Computed values

When Be3Sb2 [P42/nmc] is calculated with hybrid DFT (HSE06), the calculated electronic band gap is 0.6 eV.
We ran DFT (r2SCAN) on LaMo4N5 [P4/mmm] (no spin) and found that its calculated electronic band gap is 0.0 eV.
We ran hybrid DFT (HSE06) on HgHI [P4/nmm] and found that its calculated electronic band gap is 3.4 eV.
We ran hybrid DFT (HSE06) on Rb2PtAs2 [Cmcm] and found that its calculated electronic band gap is 1.3 eV.
We ran r2SCAN+U on Pb6Fe2O9 [I4/mmm] and found that its calculated electronic band gap is 2.2 eV.
When Rb4(O2)Br2 [I4/mmm] is calculated with GW (G₀W₀@HSE06), the calculated electronic band gap is 4.2 eV.
We ran DFT (r2SCAN) on LaNb2Ga4 [I4/mmm] (no spin) and found that its calculated electronic band gap is 0.0 eV.
Experimentally, CaSiN2 (orthorhombic, Pbca) has an optical gap of 4.16 eV (approximate value, diffuse reflection spectrum). We ran DFT (r2SCAN) on CaSiN2 [P212121] and found that its calculated electronic band gap is 4.5 eV.
We ran hybrid DFT (HSE06) on Al4Sb3As [I-42m] and found that its calculated electronic band gap is 1.7 eV.
We ran r2SCAN+U+rVV10 on RbMnO2 [C2/m] and found that its calculated electronic band gap is 2.5 eV.
In the lab, Ga2.25As0.75Se2.25 (alloy, sphalerite, F-43m) shows a band gap of 1.7 eV (conductivity and Hall vs temperature). We ran DD-r2SCANH with spin-orbit coupling on Ga3AsSe3 [Cm] and found that its calculated electronic band gap is 1.5 eV.
We ran r2SCAN+rVV10 on CsSnAs [P-43m] and found that its calculated electronic band gap is 1.0 eV.
We ran r2SCAN+rVV10 on RbBiSe2 [R-3m] and found that its calculated electronic band gap is 1.4 eV.
We ran r2SCAN+rVV10 on K3CuO2 [Ibam] and found that its calculated electronic band gap is 1.9 eV.
We ran DFT (r2SCAN) on Tl4BaSCl4 [I4/m] and found that its calculated electronic band gap is 2.9 eV.
When Li2MnTeSe [I2_12_12_1] is calculated with hybrid DFT (HSE06), the calculated electronic band gap is 2.7 eV.
We ran r2SCAN+rVV10 on NaSn2P2 [R-3m] and found that its calculated electronic band gap is 0.0 eV.
When Rb2Li14Pb3O14 [Immm] is calculated with DD-r2SCANH with spin-orbit coupling, the calculated electronic band gap is 4.7 eV.
We ran hybrid DFT (HSE06) on LiBiHf2O6 [Pmc2_1] and found that its calculated electronic band gap is 4.8 eV.
We ran hybrid DFT (HSE06) on Li2Hg3ZnO4 [Pmm2] and found that its calculated electronic band gap is 1.4 eV.
When Na4Be3Si3As2 [Pmm2] is calculated with hybrid DFT (HSE06), the calculated electronic band gap is 0.3 eV.
Experimentally, LiBO2 (P21/c) has an optical gap of 7.56 eV (vacuum-UV transmission cutoff). We ran hybrid DFT (HSE06) on LiBO2 [P2_1] and found that its calculated electronic band gap is 7.2 eV.
When CsAuF6 [R-3] is calculated with hybrid DFT (HSE06), the calculated electronic band gap is 4.6 eV.
We ran hybrid DFT (HSE06) on Li2BeCO4 [I-4] and found that its calculated electronic band gap is 9.1 eV.